## HfIr3 (Pm-3m)
PBE results
V/N: 15.6 A^3/atom
expt.: volume = 15.13 Å³/atom (diffraction)

## 413 MAX phase Ti₄AlN₃, under biaxial strain of -2% in the (0001) plane
PBEsol results
V/N: 10.7 A^3/atom
expt.: unstrained Ti4AlN3 (P63/mmc): volume = 11.33 Å³/atom (diffraction)

## zircon-type cerium(III) vanadate, under biaxial strain of +1.6% in the (100) plane
r2SCAN results
V/N: 14.8 A^3/atom
expt.: unstrained CeVO4 (I41/amd): volume = 14.73 Å³/atom (diffraction)

## trigonal I1 Pb2 Sb1 (P3m1)
PBEsol results
V/N: 41.4 A^3/atom

## orthorhombic Mg1 Sb2 Sn1 (Ima2)
PBE+D3 results
V/N: 27.6 A^3/atom

## CdI2-type hafnium(IV) sulfide
LDA results
V/N: 20.7 A^3/atom

## orthorhombic Ir1 Si1 Ti1 (Pnma), uniaxially strained by +3.6% along [010]
SevenNet-0 (machine-learned potential) results
V/N: 14.8 A^3/atom

## PbGe (P63mc), +1.5% biaxial strain in the (11-20) plane
PET-OMAD-S (machine-learned potential) results
V/N: 32.3 A^3/atom

## rhombohedral ordered Hg₀.₅Zn₀.₅Se₀.₅Te₀.₅ (R3m), under biaxial strain of -1% in the (101̄0) plane
SevenNet-l3i5 (machine-learned potential) results
V/N: 29.9 A^3/atom

## trigonal Bi2 Ge1 S7 Sb2 (P3m1)
rev-vdW-DF2 results
V/N: 24.3 A^3/atom

## orthorhombic Ge1 Hf2 O6 (C222), under biaxial strain of +0.5% in the (100) plane
PBEsol results
V/N: 21.8 A^3/atom

## NbW2Mo2 (Fmm2), -0.75% biaxial strain in the (001) plane
PBEsol results
V/N: 15.7 A^3/atom

## orthorhombic Li2 Sc1 Ta1 (Pmm2), uniaxially strained by +0.75% along [100]
vdW-DF2 results
V/N: 19.8 A^3/atom

## monoclinic Mg2 O3 Zn1 (C2/c)
rigid-ion Morse (force field) results
V/N: 9.4 A^3/atom

## tetragonal Cd1 Rb1 Sb1 (P4/nmm), under biaxial strain of +1.2% in the (001) plane
LDA results
V/N: 32.1 A^3/atom

## Sc2InAl2N5 (Immm), -1.5% uniaxial strain along [100]
r2SCAN results
V/N: 10.5 A^3/atom